SevenNet-l3i5 (machine-learned potential) predicts that MoRh3Al2 (P4/mmm) has a shear modulus (Hill average) of 75.23 GPa, a Young's modulus (Hill average) of 201.2 GPa, an elastic constant C11 of 289.0 GPa, an elastic constant C12 of 159.7 GPa, an elastic constant C13 of 171.1 GPa and an elastic constant C33 of 274.7 GPa.

HSE06+D3(BJ) gives HfZrTiSe6 (P312) an elastic constant C33 of 62.38 GPa, an elastic constant C44 of 20.12 GPa and a Poisson's ratio (Hill average) of 0.203.

MACE-MPA-0+D3(BJ) (machine-learned potential) gives wurtzite BN (applied [1-100]–[11-20] shear of +1.12%) (remark: without LO-TO splitting) a highest zone-center phonon of 1096 cm⁻¹. As measured, unstrained BN (hexagonal, AA' stacking, P63/mmc) has a highest zone-centre phonon of 1366 cm⁻¹ (Raman spectroscopy).

DFT-PBEsol predicts that cubic Ba2CrSbO6 (Fm-3m) (+1.5% (111) biaxial strain, out-of-plane dimension fixed) has a lowest optical phonon at the zone centre (negative if imaginary) of -82.71 cm⁻¹.

vdW-DF3-opt2 gives Mg2Hg2Se3Te (R3m) a volume of 29.8 Å³ per atom.

SevenNet-l3i5 (machine-learned potential) gives cubic PdZn3N (Pm-3m) a shear modulus (Hill average) of 35.26 GPa, a Young's modulus (Hill average) of 98.17 GPa, an elastic constant C11 of 215.4 GPa, an elastic constant C12 of 120.0 GPa, an elastic constant C44 of 28.76 GPa and a Poisson's ratio (Hill average) of 0.392.

HSE12s predicts that BaMgIn2Ge (Imm2) has a calculated band gap of 0.00 eV.

SCAN gives cubic LaYPtPd (F-43m) a density of states within about 0.2 eV of the Fermi level of 0.573 states/eV per atom and a mean Fermi velocity of 6.553 10⁵ m/s.